DFT results

* Ti3HfSi8 [Amm2]: PBEsol cell volume per atom 14 Å^3/atom
* Bi2Te [P-3m1], (0001) biaxial strain, ε = +1.5%: GFN1-xTB (tight binding) cell volume per atom 32 Å^3/atom
* Mo2SSe3 [P3m1]: PBE+D3(BJ) cell volume per atom 19 Å^3/atom
* CdS (cadmium sulfide) [P6_3mc], (10-10) biaxial strain, ε = +1%: PBE cell volume per atom 26 Å^3/atom; vs lab value: unstrained CdS (F-43m): volume 24.81 Å³/atom (diffraction)
* TiSiO4 (titanium orthosilicate) [P2], uniaxial [001] strain of -1.5%: PBEsol cell volume per atom 16 Å^3/atom
* PdRuFe2 [Pmmm]: PBEsol cell volume per atom 13 Å^3/atom
* HgNdMgNa [F-43m], uniaxial [001] strain of +1%: PBEsol (remark: not the ground state) cell volume per atom 26 Å^3/atom
* cubic Laves phase lanthanum dialuminide [Fd-3m]: PBE cell volume per atom 23 Å^3/atom
* CO2 (carbon dioxide) [P6_422]: PBE cell volume per atom 8 Å^3/atom; vs lab value: CO2 (Pa-3): volume 14.82 Å³/atom (150 K, diffraction)
* MgZnO2 [R-3m], -1% uniaxial strain along [1-100]: PET-OMAD-S (machine-learned potential) cell volume per atom 9 Å^3/atom
* Y6ScAlN8 [C2/m], -0.5% biaxial strain in the (001) plane: PET-MAD-S 1.6+D3(BJ) (machine-learned potential) cell volume per atom 13 Å^3/atom
* t-hafnium oxide, (100) biaxial strain, ε = -3.6%: PBEsol cell volume per atom 10 Å^3/atom; vs lab value: unstrained HfO2 (P21/c): volume 11.53 Å³/atom (diffraction)
* MgHg2S2Se [P3m1], at 2 GPa: PBE cell volume per atom 26 Å^3/atom
* Co3Fe [Pmmm], uniaxial [010] strain of -2%: EAM (force field) cell volume per atom 11 Å^3/atom
* Ga3InSe4 [P3m1]: PET-OMat-S+D3(BJ) (machine-learned potential) cell volume per atom 26 Å^3/atom
* Mg3Zn3S5Se [P3m1]: PBEsol cell volume per atom 21 Å^3/atom
* CrHf3C2N2 [P4mm], (001) biaxial strain, ε = -0.5%: PET-OMat-S (machine-learned potential) cell volume per atom 12 Å^3/atom
* HfSSe [P2/m]: r²SCAN+D3(BJ) cell volume per atom 24 Å^3/atom
* β-zirconium monosilicide [Cmcm]: LDA cell volume per atom 17 Å^3/atom; vs lab value: volume 17.49 Å³/atom (diffraction)
* VTiCN [P3m1]: PET-OMat-S (machine-learned potential) cell volume per atom 10 Å^3/atom
* wurtzite magnesium telluride: PET-OMAD-S (machine-learned potential) cell volume per atom 33 Å^3/atom; vs lab value: volume 33.00 Å³/atom (diffraction)
* Hg5S3Se2 [I-4m2]: AM05 cell volume per atom 27 Å^3/atom
* SnCuAg2 [Pmn2_1], (100) biaxial strain, ε = -0.8%: MACE-MPA-0 (machine-learned potential) cell volume per atom 18 Å^3/atom
* MoTi3Si8 [C222], (001) biaxial strain, ε = +0.5%: CHGNet 0.3.0 (machine-learned potential) cell volume per atom 14 Å^3/atom
* cubic diamond (carbon): GFN1-xTB (tight binding) cell volume per atom 6 Å^3/atom; vs lab value: volume 5.67 Å³/atom (293 K, diffraction)
* PbZrO3 [P4mm]: AM05 cell volume per atom 14 Å^3/atom; vs lab value: PbZrO3 (Pbam): volume 14.25 Å³/atom (300 K, diffraction)
* Ga5AlAs6 [R3], +2.4% biaxial strain in the (0001) plane: PET-MAD-S 1.6 (machine-learned potential) cell volume per atom 24 Å^3/atom
* Hg3Cu6As4S12 [R3], uniaxial [0001] strain of -1.5%: MACE-MPA-0+D3(BJ) (machine-learned potential) cell volume per atom 20 Å^3/atom; vs lab value: unstrained Hg3Cu6As4S12 (R3): volume 20.31 Å³/atom (diffraction)
* Ti3Al (trititanium aluminide) [P6_3/mmc]: r²SCAN cell volume per atom 17 Å^3/atom; vs lab value: volume 16.72 Å³/atom (300 K, diffraction)
* M'-YTaO4 [P2/c]: PET-OMat-S (machine-learned potential) cell volume per atom 13 Å^3/atom; vs lab value: volume 12.21 Å³/atom (diffraction)
* SnTiBa2O6 [P4/mmm], (001) biaxial strain, ε = +3%: MACE-MPA-0+D3(BJ) (machine-learned potential) cell volume per atom 14 Å^3/atom
* SiGe5N8 [Pm], (001) biaxial strain, ε = -1.5%: PET-OMat-S (machine-learned potential) cell volume per atom 12 Å^3/atom